Computed values

Crystal  Symmetry  System  Method  Remark  Result  measured
CoNiSi4  R-3m  (11-20) surface, 3.8 Å film  GGA-PBE  doubtful: it includes the strain energy of another functional's geometry  surface energy 1.47 J/m²  -
orthorhombic SnMgO$_2$ (tin magnesium oxide)  Aem2, No. 39  two-dimensional crystal, 1L  DFT-LDA  -  ionization potential 5.49 eV  -
marcasite FeTe$_2$  Pnnm, No. 58  Bi incorporated on the Te sublattice, 1 out of 16  r²SCAN  -  lattice constant a 5.297 Å; lattice constant b 6.260 Å; lattice constant c 3.848 Å; mean distance from the doped site to its 3 nearest neighbours 2.637 Å; change in volume per atom 0.339 %  -
MgO  Fm-3m  neutral O vacancy, 54-atom cell, Mg-rich  LAK  doubtful: it includes the strain energy of another functional's geometry  defect formation energy 1.35 eV  -
t-HfO$_2$ (100) surface  -  film thickness 5.4 Å  PW91  doubtful: it includes the strain energy of another functional's geometry  surface energy 1.90 J/m²  -
Li2ZnCdP2  P-4m2  -  GGA-PBEsol  doubtful: it includes the strain energy of another functional's geometry  energy of formation -0.49 eV per atom  -
hexagonal BaSrH$_3$NSe$_6$  P$\bar{6}$2c, No. 190  -  LAK  doubtful: the gap is so narrow that the bands may be inverted  hole mass (harmonic mean over directions) 0.978 m_e  -
orthorhombic Sr$_2$TiO$_4$ (strontium titanium oxide)  Immm, No. 71  neutral Ti-site vacancy, -0.75% biaxial strain in the (100) plane, 35-atom supercell  r²SCAN  -  net spin moment of the cell 4 μB; largest spin moment on one atom 0.804 μB  -
monoclinic Na$_3$Ag$_2$Cl$_5$ (sodium silver chloride)  C2/m, No. 12  (100)-oriented surface, film thickness 17.2 Å  GGA-PBE  -  computed band gap 2.36 eV  -
Cs2GeCl6  Fm-3m  -  GLLB-SC  -  computed band gap 3.96 eV  -
TiNbGe2  Amm2  -  r²SCAN  -  density of states within about 0.4 eV of the Fermi level 0.506 states/eV per atom  -
rhombohedral intermetallic CoAl (10$\bar{1}$1) surface  R$\bar{3}$m, No. 166  film thickness 4.7 Å  GGA-PBE  -  density of states within about 0.2 eV of the Fermi level 0.623 states/eV per atom; largest spin moment on one atom 1.475 μB  -
Pt4Pd  C2/m  (100) surface, 12.0 Å film  PW91  -  computed band gap 0.00 eV  -
orthorhombic RuB$_2$ (ruthenium boride)  Pmmn, No. 59  (100)-oriented surface, film thickness 5.7 Å  r²SCAN  -  surface energy 2.67 J/m²  -
CuAu-I ordered In$_{0.5}$Ga$_{0.5}$As  -  -  r²SCAN  -  computed widest gap near the Fermi level 0.308 eV; computed gap between filled and empty levels 0.308 eV  In0.5Ga0.5As (alloy, F-43m): band gap 0.72 eV (polycrystal, 300 K, direct, n = 5e16 to 2.5e18 cm-3, photoconductivity)
body-centered cubic Li  -  -  GGA-PBEsol  -  lattice constant a 3.435 Å; density 0.569 g/cm³; mean distance to the nearest neighbour 2.975 Å; shortest distance between two atoms 2.975 Å  a = 3.49 Å (bcc), density 0.53 g/cm³ (bcc, 293 K)
SnGe7  P3m1  Al substituting for Sn, 1 in 4  DFT-LDA  -  computed gap between filled and empty levels 0.000 eV  -
WSSe  R3m  sheet, 2 layers  HSE06@PBE  -  computed band gap 1.56 eV  WSSe (R3m): optical gap 1.77 eV (film, 1 layer, 295 K, micro-photoluminescence peak)
trigonal Al$_2$InGa$_3$Sb$_6$ (aluminum indium gallium antimonide)  P31m, No. 157  Si incorporated on the Ga sublattice, 1 out of 9  r²SCAN+rVV10  -  computed gap between filled and empty levels 0.000 eV  -
MnP-type PtGe (100) surface  -  film thickness 5.7 Å  GGA-PBE  -  work function 4.99 eV  -
trigonal YLuO$_3$ (yttrium lutetium oxide)  P3m1, No. 156  (11$\bar{2}$0)-oriented surface, film thickness 5.5 Å  r²SCAN  -  surface energy 1.74 J/m²  -
orthorhombic MoGeO$_4$ (010) surface  Cmmm, No. 65  film thickness 13.4 Å  AM05  not the ground state  net moment 0.17 μB per atom  -
Cd5ZnSe6  R3  In substituting for Cd (site 2 of 3), 1 in 10  GGA-PBE  doubtful: it includes the strain energy of another functional's geometry  substitution energy 0.80 eV  -
hexagonal Ta$_3$Nb$_2$WC$_6$ (tantalum niobium tungsten carbide)  P$\bar{6}$2m, No. 189  -  GGA-PBEsol  -  density of states within about 0.4 eV of the Fermi level 0.692 states/eV per atom; energy of mixing from TaNbC2 and TaWC2 in the P-6m2 structure 13.09 meV/atom  -
Mg2CdO3  Immm  (010) surface, 9.0 Å film  GGA-PBEsol  doubtful: it includes the strain energy of another functional's geometry  surface energy 0.80 J/m²  -
In3P2As  I4/mmm  -  PET-MAD-S 1.6 (machine-learned potential)  -  volume 21.5 Å³ per atom  -
tetragonal BaTe$_3$ (barium telluride)  P$\bar{4}$2$_1$m, No. 113  (100)-oriented surface, film thickness 15.8 Å  r²SCAN+rVV10  doubtful: it includes the strain energy of another functional's geometry  surface energy 0.39 J/m²  -
rhombohedral ordered AlP$_{0.6}$As$_{0.4}$ (11$\bar{2}$0) surface  R3m, No. 160  film thickness 7.9 Å  rSCAN  -  ionization potential 5.91 eV  -
rhombohedral HfSiC$_2$  R3m, No. 160  -  GGA-PBEsol  -  lattice constant a 3.279 Å; lattice constant c 16.69 Å  -
monoclinic FePdAs$_2$Se$_2$ (100) surface  P2$_1$, No. 4  film thickness 17.5 Å  GGA-PBEsol  doubtful  mean distance to the nearest neighbour 2.333 Å; distance between the film's outermost nuclei 15.95 Å; shortest distance between two atoms 2.240 Å  -
rhombohedral ZnZrO$_3$ (zinc zirconium oxide)  R3c, No. 161  -  MACE-MPA-0+D3(BJ) (machine-learned potential)  -  shear modulus (Hill average) 63.46 GPa; Young's modulus (Hill average) 168.4 GPa; elastic constant C11 269.5 GPa; elastic constant C12 139.4 GPa; elastic constant C13 111.0 GPa; elastic constant C33 216.6 GPa  -
hexagonal ordered W$_{0.75}$Mo$_{0.25}$S$_2$  P$\bar{6}$m2, No. 187  neutral Cu interstitial, 48-atom simulation cell  vdW-DF-cx  doubtful  net spin moment of the cell 0.001 μB; largest spin moment on one atom 0.000 μB  -